Formula & Space group & System & experimental value & Theory & Volume per atom [Å³ per atom] \\
\hline
α-YC₂ & - & uniaxial [001] strain of -1% & unstrained YC2 (I4/mmm): volume 13.95 Å³/atom (diffraction) & PET-OMat-S (machine-learned potential) & 14 \\
trigonal Zr₂As₂S & P3̄m1, #164 & - & - & PBE & 24 \\
wurtzite ZnO & P6₃mc, #186 & uniaxial [0001] strain of -2% & unstrained ZnO (P63mc): volume 11.90 Å³/atom (293 K, diffraction) & PBEsol+D3 & 12 \\
ThCr2Si2-type ScCo₂Si₂ & - & - & - & PET-OMAD-S (machine-learned potential) & 13 \\
hexagonal GaN & - & at p = 3 GPa & GaN (P63mc) at ambient pressure: volume 11.52 Å³/atom (diffraction) & GFN1-xTB (tight binding) & 13 \\
hexagonal LiISe₃ & P6₃, #173 & - & - & PBEsol & 39 \\
cubic SrF₂ & - & at p = 15 GPa & SrF2 (Fm-3m) at ambient pressure: volume 15.54 Å³/atom (diffraction) & SCAN & 14 \\
trigonal TaWN & P3m1, #156 & - & - & r2SCAN & 13 \\
V & Im-3m & at 16 GPa & V (Im-3m) at ambient pressure: volume 13.85 Å³/atom (300 K, diffraction) & LDA & 12 \\
wurtzite CdS & P63mc & at 6 GPa & CdS (P63mc) at ambient pressure: volume 25.12 Å³/atom (diffraction) & PET-OMat-S (machine-learned potential) & 24 \\
rock-salt SrTe & Fm-3m & at 0.5 GPa & - & PET-OMAD-S (machine-learned potential) & 35 \\
TiP-type ZrAs & P63/mmc & at 4 GPa & ZrAs (P63/mmc) at ambient pressure: volume 20.16 Å³/atom (diffraction) & r2SCAN & 20 \\
cubic Rb₄ClF₃ & Pm3̄m, #221 & - & - & PBE & 28 \\
trigonal Rb₂PdC₂ & P3̄m1, #164 & - & volume 26.30 Å³/atom (diffraction) & PET-OMAD-S (machine-learned potential) & 26 \\
AlB2-type HfB₂ & - & - & volume 9.90 Å³/atom (diffraction) & PBE & 10 \\
HfTiCN & P4/mmm & - & - & PBEsol & 11 \\
dolomite-type MgB₂SnO₆ & - & - & volume 9.55 Å³/atom (diffraction) & PBE & 10 \\
ScAg2Al & Fm-3m & - & volume 17.68 Å³/atom (diffraction) & PBEsol & 17 \\
ZB GaAs & - & at p = 2 GPa & GaAs (F-43m) at ambient pressure: volume 22.59 Å³/atom (diffraction) & PBE & 23 \\
B1 TaC & - & - & volume 11.04 Å³/atom (diffraction) & PBE & 11 \\
tetragonal HfZrC₂ & P4/mmm, #123 & - & - & PBE & 13 \\
marcasite FeS₂ & Pnnm, #58 & - & volume 13.61 Å³/atom (diffraction) & PET-OMAD-S (machine-learned potential) & 13 \\
γ-CuTi-type TiAg & - & - & TiAg (P4/mmm): volume 17.17 Å³/atom (diffraction) & PBE & 18 \\
trigonal HfTi₂N₃ & P3̄m1, #164 & - & - & r2SCAN & 10 \\